Calculated properties

omega-phase titanium, at 6 GPa | CHGNet 0.3.0 (machine-learned potential) | volume 16 Å³/atom; vs experiment: Ti (P63/mmc) at ambient pressure: volume = 17.66 Å³/atom (diffraction)
cubic ZrO2 (Fm-3m) | GW (G0W0@PBE) | calculated smallest direct gap 5.215 eV; vs experiment: ZrO2 (monoclinic, P21/c): smallest direct gap = 5.3 eV (electron energy loss spectroscopy)
SnPb2Se2Te (I4/mmm) | GGA-PBE | calculated band gap 0.0 eV
ordered MoS1.5Se0.5 (C2/m) | GFN1-xTB (tight binding) | hole mass (harmonic mean over directions) 1.307 m_e
NbTaVC3 (C2/m), C2/m order with 56% unlike pairs | r2SCAN+rVV10 (remark: doubtful: it includes the strain energy of another functional's geometry) | energy relative to the C2/m order with 67% unlike pairs 0.645 meV/atom
Cd2Zn2S3Se (R3m) | SevenNet-0+D3(BJ) (machine-learned potential) | lowest optical phonon at the zone centre (negative if imaginary) 18.92 cm⁻¹
MoHfSe3Te (P3m1) | optB88-vdW | volume 25 Å³/atom
half-Heusler TaFeSb (F-43m) | GGA-PBEsol | mean electron mass 0.34 m_e
Ga6GdNa (P4/mmm), -1.5% biaxial strain in the (110) plane | CHGNet 0.3.0 (machine-learned potential) | energy relative to the unstrained cell 0.794 meV/atom | mean in-plane stress, positive in tension -0.462 GPa
MoTiSe4 (P-6m2) | PBE+D3(BJ) | lattice constant a 3.356 Å | lattice constant c 12.49 Å | density 6.269 g/cm³ | mean distance to the nearest neighbour 2.540 Å | shortest distance from Ti to its first shell of neighbours 2.537 Å | longest distance from Ti to its first shell of neighbours 2.537 Å
Pt3Co5Ni2 (P3m1) | GGA-PBEsol | density of states within about 0.2 eV of the Fermi level 0.946 states/eV per atom | spin polarisation near the Fermi level -53.15 % | largest spin moment on one atom 1.853 μB
wurtzite zinc sulfide | GGA-PBE | energy of formation -0.8 eV/atom; vs experiment: ZnS (phase not stated): formation enthalpy = -206 kJ/mol (298 K)
Fe2Ga3Al3 (P2/m), +1.5% biaxial strain in the (001) plane, other dimensions held | GGA-PBE | mean distance to the nearest neighbour 2.400 Å | shortest distance from Fe to its first shell of neighbours 2.376 Å | longest distance from Fe to its first shell of neighbours 2.800 Å
TaHf2S2Se4, nanosheet, -0.75% biaxial strain in its plane | GGA-PBE | density of states within about 0.2 eV of the Fermi level 0.300 states/eV per atom
ordered In0.25Ga0.75Te (P3m1), +1% uniaxial strain along [1-100] | PBE+D3(BJ) | mean transverse strain -0.254 %
titanium nitride | GFN1-xTB (tight binding) | volume 9 Å³/atom; vs experiment: volume = 9.51 Å³/atom (diffraction)
ordered Ga0.5In0.5As0.25Sb0.75 (Pm), -1% biaxial strain in the (100) plane | r²SCAN | lattice constant a 7.667 Å | lattice constant b 4.365 Å | lattice constant c 7.570 Å | density 5.614 g/cm³ | mean distance to the nearest neighbour 2.598 Å | shortest distance from In to its first shell of neighbours 2.637 Å
KO3Cl (Pnma), +4.5% shear strain between [001] and [100] | DFT-LDA | calculated band gap 5.3 eV; vs experiment: unstrained KO3Cl (P21/m): band gap = 8.0 eV (reflection and photoemission yield spectra)
In2GaAlO6 (Cm), +6.75% shear strain between [100] and [010] | GGA-PBE | mean electron mass 0.22 m_e
ordered In0.5Ga0.5P0.5As0.5 (P3m1), -3% uniaxial strain along [0001] | PBE+D3(BJ) | volume 24 Å³/atom
Ir5Ni (P-6m2) | PET-OMat-S (machine-learned potential) | volume 14 Å³/atom
titanium arsenide (P63/mmc), +2% biaxial strain in the (0001) plane, other dimensions held | DFT-LDA | density of states within about 0.2 eV of the Fermi level 0.519 states/eV per atom
NiIr3Si4 (R3), on the lattice of Co3NiSi4 | GGA-PBE | density of states within about 0.2 eV of the Fermi level 0.251 states/eV per atom
ZnBe3O4 (I-42m) | GGA-PBE | elastic constant C33 255.6 GPa | elastic constant C44 143.5 GPa | Poisson's ratio (Hill average) 0.258 | longitudinal speed of sound in a polycrystal 9.053 km/s | transverse speed of sound in a polycrystal 5.170 km/s | elastic Debye temperature 850.2 K